DFT results

compound; space group; case; functional; remark; result; observed
Nb2ReRu; Fm-3m; -; r²SCAN; -; bulk modulus B 265 GPa; -
NaDy2NbO6; P2_1/c; -; r²SCAN+rVV10; 4f moments left out; net spin moment 0.00 μB/atom; -
Ti3Ge; Cmcm; -; r²SCAN; the magnetic order is undecided; net spin moment 0.00 μB/atom; -
Nb2C; P-3m1; -; GGA-PBEsol; -; net spin moment 0.00 μB/atom; -
Ir2Si3Te; P2_1; -; HSEsol; -; average volume per atom 16.6 Å3/atom; -
Tl3InTe4; I-42m; temperature: 600, bands: hse06; Boltzmann transport with scattering in proportion to the density of states (r²SCAN's bands fitted to HSE06's, with spin-orbit coupling); -; Seebeck coefficient S at 600 K and zero doping for a scattering rate proportional to the density of states -141 μV/K; -
CaTi2SnO6; P2_1/m; -; r²SCAN; -; theoretical VBM–CBM gap 0.60 eV; -
ordered Ga0.5Al0.5P; Pna2_1; -; G₀W₀@r²SCAN; -; theoretical difference between the direct and fundamental G0W0 band gaps without excitonic effects 0.07 eV; -
GeI2; R-3m; gap: HSE06, wavelength: 248, period: 100, width: 30, height: 150; r²SCAN with the gap of HSE06, with independent particles; -; "index of refraction of the film at 248 nm 2.54; extinction coefficient κ of the film at a wavelength of 248 nm 3.22"; -
Ac2AsI2; R-3m; -; DFT-LDA; -; net spin moment 0.00 μB/atom; -
Sr2La(1 0 3) surface; P4/nmm; -; r²SCAN; -; specific surface energy 0.47 J m-2; -
3R-CuGaO2; -; temperature: 300; r²SCAN; -; "phonon thermal conductivity along the c axis at 300 K from r2SCAN Boltzmann transport calculations 41.89 W m-1 K-1; r2SCAN isotope effect P = (κ_pure − κ_nat)/κ_nat on the lattice thermal conductivity at 300 K 1.8 %"; -
SiC; P6222; gap: HSE06, wavelength: 589, thickness: 500; r²SCAN with independent particles and HSE06's gap; -; "variation of the optical absorption onset with polarisation 0.19 eV; absorption coefficient at 589 nm 0.00 per μm; theoretical maximum solar cell efficiency for a film 500 nm thick 0.0 %; IPA optical dielectric constant 9.17"; SiC (phase not stated): electronic permittivity = 6.5
KSnSb; P6_3mc; temperature: 300; r²SCAN; -; "maximum directional lattice thermal conductivity at 300 K from the Boltzmann transport equation with r2SCAN 2.65 W m-1 K-1; isotopically pure average lattice thermal conductivity at 300 K (r2SCAN, BTE) 2.25 W m-1 K-1; Γ_4ph/Γ_total of heat-carrying phonons at 300 K (r2SCAN, BTE) 17.9 %; thermal-conductivity-weighted median phonon mean free path at 300 K from r2SCAN BTE calculations 34.4 nm; κL along a at 300 K (BTE, r2SCAN) 2.65 W m-1 K-1; lattice contribution to the thermal conductivity along b at 300 K (Boltzmann transport, r2SCAN meta-GGA) 2.65 W m-1 K-1"; -
Cu2ZnSnTe2Se2; C2; -; Boltzmann equation in r²SCAN+rVV10; without scattering by electrons; "κL,max/κL,min at 300 K (r2SCAN, BTE) 1.11; lattice contribution to the thermal conductivity along the least conducting axis at 300 K, calculated by solving the BTE with the r²SCAN functional 6.50 W m-1 K-1; average κ_lat (r2SCAN+vdW, 300 K) 6.95 W m-1 K-1"; -
Tl2MgNiAl10F36; P-1; -; r²SCAN; -; average volume per atom 12.2 Å3/atom; -
NaTi2SbO6(02-21) surface; R3; -; r²SCAN; -; specific surface energy 0.78 J m-2; -
RuPtAl2(1 0 2) surface; P4/mmm; -; r²SCAN; -; work function 4.90 eV; -
sillimanite (Al2SiO5); Pnma; temperature: 300; Boltzmann equation in PET-MAD, on a structure that the potential relaxed and DFT didn't; -; "wave-like tunneling fraction of κL at 300 K from the Boltzmann transport equation with a machine learning potential 4.67 %; fraction of the scattering of heat-carrying phonons arising from four-phonon (4ph) processes at 300 K in a Boltzmann transport calculation with a machine learning interatomic potential (MLIP) 6.4 %; phonon mean free path at 50% cumulative lattice thermal conductivity at 300 K (BTE, machine-learning potential) 42.3 nm; MLIP lattice thermal conductivity in the a direction at 300 K from the phonon BTE 14.29 W m-1 K-1; phononic thermal conductivity κph parallel to the crystallographic b axis at 300 K from the BTE with a machine learning potential (MLP) 13.99 W m-1 K-1; lattice thermal conductivity along [001] at 300 K obtained by solving the BTE with MLIP force constants 24.78 W m-1 K-1"; thermal conductivity = 9.1 W/(m K) (sillimanite, 293 K), thermal conductivity = 9.1 W/(m K) (sillimanite, dense, approximate)
Sn2As; P-3m1; -; G₀W₀@r²SCAN; -; "G0W0 electron lifetime at 2 eV 9.2 fs; G₀W₀ IMFP for 2 eV electrons 14.3 nm; G₀W₀ IMFP for 5 eV electrons 3.6 nm; hot-hole lifetime at 2 eV (G0W0) 9.4 fs; hole IMFP at 2 eV (G0W0) 8.0 nm"; -
Cs3PO4; Pnma; temperature: 300; Boltzmann equation in PET-MAD, on a structure that the potential relaxed and DFT didn't; -; MLIP-BTE average phonon linewidth normalized by frequency at 300 K 15.70 %; -
NaNiGa2Al4; P4/mmm; -; r²SCAN; -; average volume per atom 17.6 Å3/atom; -
cubic perovskite KTaO3; -; -; G₀W₀@r²SCAN (with r²SCAN's spin-orbit coupling added); -; "theoretical lowest direct G₀W₀ quasiparticle gap including SOC 4.39 eV; theoretical difference between the direct and fundamental band gaps (G0W0+SOC) 0.65 eV"; -
ZnSi2PN5; Cmc21; -; HSE; -; theoretical minimum direct band gap 4.12 eV; -
Na3P; Pmmn; -; r²SCAN; -; average volume per atom 21.1 Å3/atom; Na3P (P63/mmc): volume = 23.32 Å³/atom (165 K, diffraction)
V6Si4O17; P1; temperature: 300; Boltzmann equation in r²SCAN+U; without scattering by spins; "κl,avg (300 K, phonon BTE, r2SCAN+U) 7.32 W m-1 K-1; lattice thermal conductivity along the least conductive direction at 300 K (r2SCAN+U) 3.22 W m-1 K-1; κL,max/κL,min (r2SCAN+U, 300 K) 3.2"; -
Na2Ca2N; P-3m1; -; r²SCAN+rVV10; -; "density 1.64 g/cc; formation energy with respect to competing phases 8 meV per atom; cohesion energy 2.85 eV per atom; density of states at the Fermi level 0.34 per eV per atom"; -
LiLuF4; I4_1/amd; -; r²SCAN; -; heat of formation -3.98 eV per atom; -
PtSiP4; P21/c; -; r²SCAN; -; heat of formation -0.46 eV per atom; -
Mg4B6O12Te; I-43m; (310) surface; r²SCAN; may be polar; specific surface energy 1.18 J m-2; -
ilmenite CoMnO3; -; -; r²SCAN+U; without scattering by spins; "a-axis lattice thermal conductivity κ_lat at 300 K (r2SCAN+U, phonon BTE) 20.08 W m-1 K-1; κ_lat,b (300 K, BTE, r²SCAN+U) 20.08 W m-1 K-1; c-axis lattice thermal conductivity at 300 K from the Boltzmann transport equation with r2SCAN+U 15.11 W m-1 K-1; largest eigenvalue of κ_lat (r2SCAN+U, phonon BTE, T = 300 K) 20.08 W m-1 K-1; κl,avg (300 K, isotopically pure, BTE, r²SCAN+U) 18.43 W m-1 K-1"; -
Ba2CuO3; Immm; -; r²SCAN+U with independent particles and r²SCAN+U's gap, where absorption reaches 1 per μm; by direct transitions alone, 0.08 eV above the indirect gap; photon energy at α = 1 × 10⁴ cm⁻¹ 1.54 eV; -